Simulation summary

At the r²SCAN level, cubic gallium arsenide (GaAs) [F-43m, No. 216] shows a lattice constant a of 5.670 Å. As measured, it has a = 5.653 Å (cubic).

At the PBEsol level, D022 Ga3Hf [I4/mmm, No. 139] shows a lattice constant a of 3.844 Å and a lattice constant c of 8.955 Å. When it is measured, a = 3.878, c = 9.017 Å (polycrystal, powder X-ray diffraction).

According to LDA, wurtzite Al0.75Sc0.25N with 16.7% Y on the cation sublattice ((0001) film at -2% biaxial strain, one quasi-random Al28Sc12Y8N48 cell) (remark: not checked against measurements) has a lattice constant a of 3.268 Å and a lattice constant c of 5.113 Å.

According to r²SCAN+rVV10, polar orthorhombic (Pca21) HfO2 with Sn on 6.25% of the cation sites and uncompensated vacancies on 3.12% of the O sites (stress-free, one quasi-random Hf30Sn2O62 cell) (remark: not checked against measurements) has a lattice constant a of 5.250 Å, a lattice constant b of 5.002 Å and a lattice constant c of 5.062 Å.